Computed values

- Hf5Co6Zn in Immm: r²SCAN field gradient Vzz (Zn) -0.74 ×10²¹ V/m², field gradient's asymmetry (Zn) 0.39, quadrupole coupling size (Zn) 2.18 MHz, highest NQR line (Zn) 0.637 MHz
- C4H7K3O12P2 in P-1, #2: r²SCAN+rVV10 mean Bader charge (K) 0.89 e, mean Bader charge (H) 0.33 e, mean Bader charge (C) 1.11 e, mean Bader charge (P) 3.85 e, mean Bader charge (O) -1.42 e
- paraelectric LiNbO3: HSE06 theoretical least direct gap 4.05 eV, theoretical band gap with spin-orbit coupling 3.94 eV [lab value: LiNbO3 (R3c): smallest direct gap = 4.0 eV (single crystal, 298 K, direct transition), optical gap = 3.83 eV (optical absorption)]
- Tb2Au2In in P4/mbm: r²SCAN volume 23.4 Å³/atom
- Co(OH)2 in C2/m, #12: r²SCAN+U+rVV10 hole density of states mass 3.9 m_e, effective density of valence states at 300 K 1.9e+20 per cm³, distance to the next valence band of its spin 0.11 eV
- C16H10Cl4O6Zn in P-1: HSE06 theoretical least direct gap 4.28 eV, theoretical band gap with spin-orbit coupling 4.28 eV
- Cs3La2CeSe6 (cesium lanthanum cerium selenide) in C2/m, #12: r²SCAN+rVV10 electrons per atom (filled shells, Cs 5p) 6.0, band centre from the valence band top (filled shells, Cs 5p) -9.35 eV, electrons per atom (filled shells, La 5d) 1.7, electrons per atom (filled shells, La 4f) 0.2, band centre from the valence band top (filled shells, La 4f) -2.02 eV, electrons per atom (filled shells, Ce 5d) 1.7
- CaPd8Al4 in I4/mmm: r²SCAN interband ε2 (3 eV) 11, interband ε2 (5 eV) 4.7
- Pd5AgSb (palladium silver antimonide) in P4/mmm, #123: r²SCAN states at the Fermi level 0.40 per eV per atom
- Mg2VSbO6 in R3, #146: r²SCAN electrons per atom (filled shells, V 3d) 3.1, band centre from the valence band top (filled shells, V 3d) -2.29 eV, electrons per atom (filled shells, Sb 5s) 0.7, band centre from the valence band top (filled shells, Sb 5s) -9.98 eV, electrons per atom (filled shells, Sb 5p) 1.1, band centre from the valence band top (filled shells, Sb 5p) -6.79 eV
- MgAg2ZnAl in P3m1: r²SCAN interband ε2 (3 eV) 19, interband ε2 (5 eV) 3.2
- YCu3Rh4O12 (yttrium copper rhodium oxide) in Im-3, #204: r²SCAN+U colour CIELAB (L*) 68, colour CIELAB (a*) -3, colour CIELAB (b*) 1, colour CIELAB (C*) 3
- W2Rh3B5 (tungsten rhodium boride) in Imm2, #44: r²SCAN permittivity at 633 nm (ε1) 2.3, permittivity at 633 nm (ε2) 26
- Sr2MnAs2 in Ibam: r²SCAN+rVV10 shifted to the HSE06 gap refractive index at 589 nm (along a) 3.72, refractive index at 589 nm (along b) 3.71, refractive index at 589 nm (along c) 4.06
- intermetallic La2RhIn in Pnma, #62: r²SCAN mean Bader basin volume (La) 25.8 Å³, mean Bader basin volume (Rh) 28.4 Å³, mean Bader basin volume (In) 33.9 Å³
- MnNbCl6 in C2/c: HSE06 theoretical least direct gap 1.64 eV
- C13H12N4O2 in P-1, #2: r²SCAN+rVV10 nearest neighbours (H–N) 1.01 Å, nearest neighbours (C–H) 1.08 Å, nearest neighbours (C–N) 1.16 Å, nearest neighbours (C–O) 1.23 Å, nearest neighbours (C–C) 1.38 Å
- YV2Ge2 in I4/mmm: r²SCAN log moment slope with log volume 5.81, hydrostatic bulk modulus 101 GPa
- Ni5Cu2Sb in I4/mmm: r²SCAN mean Bader charge (Ni) -0.08 e, mean Bader charge (Cu) 0.02 e, mean Bader charge (Sb) 0.36 e
- NiTi2O5 (nickel titanium oxide) in C2/c, #15: r²SCAN+U Neel temperature 7.2 K, mean field temperature 9.6 K, Curie Weiss temperature -11 K, magnon bandwidth 2.7 meV, fastest magnon speed 1.3 km/s, slowest magnon speed 0.94 km/s
- intermetallic TiNi2Ir in P4/mmm, #123: r²SCAN mean spins with what they induce (Ni) 0.31 μB
- intermetallic Pt9ZnSn2 in P4/mmm, #123: r²SCAN resistivity times mean free path along worst axis 31.6 ×10⁻¹⁶ Ω m²
- intermetallic TaNi6Zn in P-6m2, #187: r²SCAN width of hyperbolic range 0.00 eV, mean interband ε2 from 800 to 2500 nm 57
- Ba5SiSb2 in Pnma, #62: r²SCAN+rVV10 mean Bader charge (Ba) 1.17 e, mean Bader charge (Si) -2.06 e, mean Bader charge (Sb) -1.90 e